PET-MAD-S 1.6+D3(BJ) (machine-learned potential) gives Cs₂MgH₄ [I4/mmm] a V/N of 18.7 Å³/atom. Measurements on Cs2MgH4 (Pnma) find a volume of 23.59 Å³/atom (diffraction).
TM predicts that LaGa₂Al₄ [Cmmm] has a V/N of 18.8 Å³/atom.
PET-OMat-S (machine-learned potential) gives Ti₂Ga₃B [Imm2] a V/N of 14.4 Å³/atom.
PET-MAD-S 1.6 (machine-learned potential) gives WRu3Al2 [P4/mmm] a V/N of 13.8 Å³/atom.
HSE predicts that wurtzite CdO [P63mc] has a V/N of 16.3 Å³/atom. Experimentally, CdO (Fm-3m) has a volume of 12.94 Å³/atom (diffraction).
PET-MAD-S 1.6 (machine-learned potential) gives Ti₄TaPd₃ [P4/mmm] a V/N of 16.0 Å³/atom.
LDA predicts that MgBeGe2P4 [I-4] (-3.6% biaxial strain in the (001) plane) has a V/N of 18.4 Å³/atom.
GGA-PBEsol gives GaAl₂NAs₂ [Cm] a V/N of 18.7 Å³/atom.
SOGGA11 predicts that SnSiGe₂ [P4̄m2] has a V/N of 24.7 Å³/atom.
r2SCAN+rVV10 gives HfVS2Te2 [P-6m2] a V/N of 24.0 Å³/atom.
r²SCAN gives HfVO₄ [I4₁md] a V/N of 11.2 Å³/atom.
PET-MAD-S 1.6 (machine-learned potential) gives Fr₂LuAgBr₆ [Fm3̄m] (+0.75% uniaxial strain along [110]) a V/N of 35.3 Å³/atom.
LDA predicts that InBiO₄ [P2/c] (-1.5% biaxial strain in the (001) plane) has a V/N of 12.7 Å³/atom.
rSCAN gives Cs₄AgI₃ [Cmmm] (at 2 GPa) a V/N of 50.0 Å³/atom.
r²SCAN predicts that RbCuS [Cmcm] has a V/N of 33.7 Å³/atom.
LDA predicts that Cs₃TeH [Pm3̄m] has a V/N of 36.5 Å³/atom.
MS1 gives Li₂PdH₆ [Fm3̄m] a V/N of 8.1 Å³/atom.
r2SCAN+D3(BJ) gives monoclinic NaN₃ a V/N of 13.6 Å³/atom.
HSE predicts that B₅N₂P₂As [I4̄m2] (-1% uniaxial strain along [001]) has a V/N of 9.4 Å³/atom.
PET-OMat-S (machine-learned potential) predicts that AgP₂ [P2₁/c] has a V/N of 19.2 Å³/atom. Experimentally, it has a volume of 18.76 Å³/atom (diffraction).
GGA-PBEsol predicts that alpha-quartz SiO₂ [P3₂21] (+0.5% uniaxial strain along [0001]) has a V/N of 12.9 Å³/atom. As measured, unstrained SiO2 (P3221) has a volume of 12.57 Å³/atom (diffraction).
r²SCAN gives PbCd4S3Se2 [C2/m] a V/N of 22.5 Å³/atom.
GGA-PBEsol predicts that BaCaAgBi [F4̄3m] has a V/N of 31.1 Å³/atom.
GGA-PBEsol gives Ba2SrMg2Sb4 [C2/m] a V/N of 32.8 Å³/atom.
GGA-PBEsol gives 4H-SiC [P63mc] a V/N of 10.4 Å³/atom. In experiments on SiC (R3m), the volume is 10.33 Å³/atom (diffraction).
MACE-MPA-0 (machine-learned potential) gives BeCu₂Br₄ [I4̄2m] a V/N of 25.2 Å³/atom.
HSE06+D3(BJ) predicts that As₄S₅ [P2₁/m] has a V/N of 23.6 Å³/atom. As measured, it has a volume of 25.16 Å³/atom (diffraction).
LDA predicts that MoRuAu [I4mm] has a V/N of 15.1 Å³/atom.
r²SCAN gives RuWO₅ [Amm2] a V/N of 12.8 Å³/atom.
GGA-PBEsol gives NaBC [P6₃/mmc] a V/N of 9.4 Å³/atom.
LDA gives CsKPdGe₂ [P6̄m2] a V/N of 38.6 Å³/atom.
LDA predicts that LiMgPtSn [F4̄3m] has a V/N of 16.0 Å³/atom. When LiMgPtSn (F-43m) is measured, the volume is 16.36 Å³/atom (diffraction).